According to SevenNet-l3i5 (machine-learned potential), CsCl-type plutonium monoselenide has a volume per atom of 23.9 Å^3/atom. Measurements on PuSe (Fm-3m) find a volume of 24.05 Å³/atom (diffraction). According to r²SCAN, Si5C3 (P-4m2, tetragonal) has an enthalpy of formation of 0.86 eV atom⁻¹. According to PBEsol, Pt4SiGe3 (Pm, monoclinic) has a near-Fermi-level density of states (DOS, window half-width ≈ 0.2 eV) of 0.242 states/eV per atom. At the r²SCAN level, CoNi2In3 (P-3m1, trigonal) (remark: doubtful) shows a volume per atom of 15.3 Å^3/atom.